Simulation summary

When platinum(II) sulfide (space group P4$_2$/m) (+2% (100) biaxial strain, out-of-plane dimension fixed) is calculated with GFN1-xTB (tight binding), the computed smallest valence-to-conduction band gap at the same k-point is 0.460 eV. Measurements on unstrained PtS (tetragonal, B17, P42/mmc) find an optical gap of 0.8 eV (polycrystal).
We ran PET-OMat-S (machine-learned potential) on InF3 (space group R-3c) (+1.5% biaxial strain in the (0001) plane, other dimensions held) and found that its strain energy per atom is 0.626 meV per atom and its mean biaxial stress (tension positive) is 0.410 GPa.
When AuPd2Sn2 (space group Pmma) is calculated with LDA, the E$_f$ is -0.41 eV per atom.
We ran PET-OMAD-S (machine-learned potential) on 1T-tin diselenide and found that its E$_f$ is -0.35 eV per atom. In the lab, SnSe2 (P-3m1) shows a formation enthalpy of -120 kJ/mol, or -0.43 eV/atom (298 K, thermochemical tables).
We ran r²SCAN on Li$_2$In$_2$SiS$_6$ (space group Cc) and found that its Hill shear modulus is 18.79 GPa, its Young's modulus E in the Hill approximation is 46.69 GPa, its Poisson's ratio (Hill) is 0.242, its polycrystalline longitudinal elastic wave velocity v$_l$ is 4.199 km s⁻¹ and its transverse acoustic velocity v$_T$ in polycrystalline form is 2.448 km s⁻¹.
We ran r²SCAN on CdMg$_2$ZnTe$_4$ (space group Pmm2) and found that its CBM effective mass is 0.16 m_0.
We ran r²SCAN+rVV10 on PdBi$_2$F$_{12}$ (space group P$\bar{1}$) and found that its volumetric mass density is 6.504 g/cm^3, its mean nearest-neighbor separation is 2.027 Å, its length of lattice vector a is 5.134 Å, its b lattice parameter is 5.172 Å, its unit-cell parameter c is 8.012 Å and its average of the 6 shortest interatomic distances from the Bi site is 2.201 Å.
We ran BEEF-vdW on Hf4RuN4 (space group I4/m) and found that its D(E) averaged from about 0.2 eV below to about 0.2 eV above E$_F$ is 0.500 states/eV per atom.
We ran WC on NiGa$_2$ (space group P4/mmm) and found that its D(E) averaged from about 0.2 eV below to about 0.2 eV above E$_F$ is 0.485 states/eV per atom and its ⟨v$_F$⟩ is 6.698 10⁵ m/s.
We ran r²SCAN on Hf$_2$W$_7$ (space group P$\bar{3}$m1) ((0001) in-plane biaxial strain of -3%) and found that its (0001) out-of-plane strain is 3.742 %.
When L12 Pt$_3$Ga is calculated with rVV10, the D(E) averaged from about 0.2 eV below to about 0.2 eV above E$_F$ is 0.640 states/eV per atom and the ⟨v$_F$⟩ is 3.473 10⁵ m/s.
When HfZr$_4$Zn$_5$ (space group P4/mmm) is calculated with r²SCAN+SOC (remark: doubtful: it includes the strain energy of another functional's geometry), the E$_f$ is -0.31 eV per atom.
We ran r²SCAN on palladium(II) selenide (space group R$\bar{3}$m) and found that its D(E) averaged from about 0.2 eV below to about 0.2 eV above E$_F$ is 0.533 states/eV per atom and its ⟨v$_F$⟩ is 6.672 10⁵ m/s.
We ran GGA-PBEsol on Zr$_2$Nb$_2$CN (space group P3m1) and found that its E$_f$ is -0.87 eV per atom.
We ran BEEF-vdW on InSnCu$_2$ (space group P$\bar{6}$m2) and found that its D(E) averaged from about 0.4 eV below to about 0.4 eV above E$_F$ is 0.342 states/eV per atom.
When SnMo2S3Se3 (space group P3m1) is calculated with HSE06+D3(BJ), the D(E) averaged from about 0.2 eV below to about 0.2 eV above E$_F$ is 0.084 states/eV per atom.